ZrTiC$_{2}$ in #227 | DFT (r2SCAN) | average volume per atom 11.6 Å^3/atom
Sr$_{4}$Fe$_{3}$MoO$_{12}$ in #123 | r2SCAN+U | average volume per atom 12.1 Å^3/atom
CsPt$_{2}$Se$_{3}$ in #166 | DFT-PBE | average volume per atom 30.0 Å^3/atom
Li$_{2}$PbOs$_{2}$O$_{7}$ in #139 | DFT (r2SCAN) | average volume per atom 11.2 Å^3/atom
CsRb$_{3}$Cl$_{4}$ in #166 | r2SCAN+rVV10 | average volume per atom 30.7 Å^3/atom
Ba$_{4}$Cu$_{3}$MoO$_{12}$ in #12 | DFT (r2SCAN) | average volume per atom 13.2 Å^3/atom
Li$_{3}$Ga in #166 | DFT-PBE | average volume per atom 16.1 Å^3/atom
La$_{2}$MnVO$_{6}$ in #148 | r2SCAN+rVV10 | average volume per atom 12.1 Å^3/atom
BaCuFeF7 in Cc | DFT (r2SCAN) | average volume per atom 13.3 Å^3/atom; vs measured: volume 13.19 Å³/atom (diffraction)
Ba$_{2}$CeZrO$_{6}$ in #12 | r2SCAN+U | average volume per atom 16.0 Å^3/atom
Ra$_{2}$MgS$_{3}$ in #62 | r2SCANh | average volume per atom 29.7 Å^3/atom
AlB2-type TiB2 in P6/mmm, no spin | DFT (r2SCAN) | average volume per atom 8.5 Å^3/atom; vs measured: TiB2 (P6/mmm): volume 8.55 Å³/atom (diffraction)
anti-CdI2-type ditungsten carbide | r2SCAN+rVV10 | average volume per atom 12.4 Å^3/atom
ScCuAg in P4/nmm | DFT (r2SCAN) | average volume per atom 16.7 Å^3/atom
LiAgF6 in R-3 | DFT (LDA) | average volume per atom 10.8 Å^3/atom
arsenic triiodide in #19 | r2SCAN+D4 | average volume per atom 41.1 Å^3/atom; vs measured: AsI3 (R-3): volume 40.19 Å³/atom (diffraction)
CoPd$_{3}$Pt$_{2}$ in #189 | DFT (r2SCAN) | average volume per atom 14.6 Å^3/atom
CaYMnH6 in F-43m | DFT-PBE | average volume per atom 9.4 Å^3/atom
MgB$_{2}$O$_{3}$F(OH) in #14 | HSE06+D3 | average volume per atom 7.5 Å^3/atom
CuNiTe2O8 in P21/c | hybrid DFT (HSE06) | average volume per atom 11.2 Å^3/atom
cesium hexafluorozirconate in #225 | r2SCAN+rVV10 | average volume per atom 20.8 Å^3/atom; vs measured: Cs2ZrF6 (P-3m1): volume 19.81 Å³/atom (diffraction)
Cs2CeF6 in Fm-3m | DFT-PBE | average volume per atom 25.3 Å^3/atom
Li$_{3}$CdGaS$_{4}$ in #82 | HSEsol | average volume per atom 19.3 Å^3/atom
RbCdSb in #187 | r2SCAN+rVV10 | average volume per atom 36.8 Å^3/atom